DFT results

[PBEsol] CuP2 in P21/c, +0.8% uniaxial strain along [010]: unit cell dimension a = 5.723 angstrom, cell length b = 4.802 angstrom, c lattice constant = 7.409 angstrom, ρ_calc = 4.440 g/cm^3, mean nearest-neighbour distance = 2.211 angstrom, minimum first-shell distance around Cu = 2.237 angstrom; vs observed: CuP2 (P21/c): a = 5.8, b = 4.806, c = 7.526 Å (X-ray diffraction, on the paper's own axes); unstrained CuP2 (CuP2 type, P21/c): density 4.2 g/cm³ (298 K)
[PET-OMat-S (machine-learned potential)] rock-salt LaSb (remark: without LO-TO splitting): ω_max(Γ) = 108 cm-1